DFT results

CF₄ (carbon tetrafluoride) (Fdd2) by v2-sregTM → calculated Eg (direct) 9.434 eV
Fe₃Co₃PdNi₅ (Pmm2), under 8 GPa pressure by SOGGA → N(E) within ~0.4 eV of EF 0.838 states/eV per atom, spin polarization P close to the Fermi level -47.67 %, maximum atom-resolved spin moment 2.792 Bohr magnetons
zinc blende gallium nitride (F4̄3m), under uniaxial strain of -2.4% in the [110] direction by Tersoff (force field) → average volume per atom 11 Å³/atom; vs measured: unstrained GaN (P63mc): volume = 11.52 Å³/atom (diffraction)
C₈H₆Se₂ (P2₁/c) by rVV10 (remark: doubtful) → me* 2.28 mₑ
Sc₂CuGeO₅ (P3m1) by HSE06 hybrid DFT → calculated bandgap energy 0.0 eV
Rb₂TlPO₄ (Imm2) by r2SCAN meta-GGA → average volume per atom 19 Å³/atom
K₂BaIrO₅ (Immm), under 6 GPa pressure by BLYP → calculated bandgap energy 0.0 eV
C₄H₁₂Si (Pnma), under 4 GPa pressure by rVV10 → me* 0.59 mₑ
LiAg₂PCl₆ (R3) by r2SCAN+D3(BJ) → formation energy from the elements -0.9 eV/atom
TaMnPd₆ (P4/mmm), under 5 GPa pressure by DFT (PBEsol) → N(E) within ~0.2 eV of EF 0.321 states/eV per atom, spin polarization P close to the Fermi level 29.49 %, maximum atom-resolved spin moment 3.912 Bohr magnetons, magnetocrystalline anisotropy energy (positive for an easy axis) 0.002 meV/atom, MCA energy density (+ easy axis, − easy plane) 0.022 MJ/m³, atomic orbital magnetic moment (most magnetic element) 0.019 Bohr magnetons
Ba₂HgSbBi (Cmc2₁), biaxially strained by +1.5% in the (001) plane by r2SCAN meta-GGA → distance from barium to the furthest atom in its first coordination sphere 3.638 Å, out-of-plane strain ε⊥ for the (001) orientation -2.034 %
C10H12O8 (P-1) by HSE06+D3 → calculated bandgap energy 4.6 eV
Ca₃N₂ (calcium nitride) (P6₃/mmc) by PET-OMat-S+D3(BJ) (machine-learned potential) → formation energy from the elements -0.9 eV/atom; vs measured: Ca3N2 (Ia-3): formation enthalpy = -431.8 kJ/mol
SrBi₂O₆ (P3̄1m) by HSE06 hybrid DFT → calculated Eg (direct) 3.009 eV, hole conductivity effective mass (directional harmonic mean) 4.484 mₑ
magnetite (iron(II,III) oxide) (Fd3̄m), under uniaxial strain of -1% in the [110] direction by DFT (PBEsol) → N(E) within ~0.4 eV of EF 0.506 states/eV per atom, spin polarization P close to the Fermi level -66.48 %, maximum atom-resolved spin moment 3.487 Bohr magnetons, E(ε) − E(0) 0.525 meV/atom, uniaxial stress σ (positive in tension) -1.605 GPa; vs measured: unstrained Fe3O4 (Fd-3m): ordered moment = 3.82 μB (single crystal, for Fe, 298 K, A (tetrahedral) site, 1.2% Ti, room temperature uncertain)
VMo₇ (P4/mmm) by PET-OMat-S (machine-learned potential) → GH 105.0 GPa, E_VRH 275.2 GPa, c11 376.1 GPa, c12 201.1 GPa, c13 150.1 GPa, c33 428.9 GPa
In₂GaS (Cmcm), biaxially strained by -2% in the (010) plane by DFT (PBEsol) → N(E) within ~0.2 eV of EF 0.362 states/eV per atom, mean in-plane normal stress in the tension-positive convention -1.706 GPa
Ca2PbBr6 (P-31m) by vdW-DF3-opt2 → B0 16 GPa
Cd2Zn4S5Te (P3), -3% biaxial strain in the (0001) plane by PET-OMat-S (machine-learned potential) → average volume per atom 23 Å³/atom
ZrS₂I₂ (P1̄), biaxially strained by +0.5% in the (001) plane by DFT-LDA → calculated Eg (direct) 1.201 eV
Sc4TiTe3 (Pm-3m) by WC → N(E) within ~0.2 eV of EF 1.330 states/eV per atom, spin polarization P close to the Fermi level -4.71 %
LaAu₂Cd₂ (I4/mmm) by WC → N(E) within ~0.2 eV of EF 0.534 states/eV per atom
MgBe₃Se₄ (P4̄3m), biaxially strained by -3% in the (001) plane by rSCAN → hole conductivity effective mass (directional harmonic mean) 0.451 mₑ, E(ε) − E(0) 12.97 meV/atom, mean in-plane normal stress in the tension-positive convention -3.682 GPa
Fe₃Co₂Al₃ (R3m) by EAM (force field) → c44 49.33 GPa, νH 0.309, longitudinal sound velocity vl (polycrystalline) 5.929 km s⁻¹, vt (polycrystal) 3.116 km s⁻¹, Debye temperature ΘD from the average sound velocity 444.7 K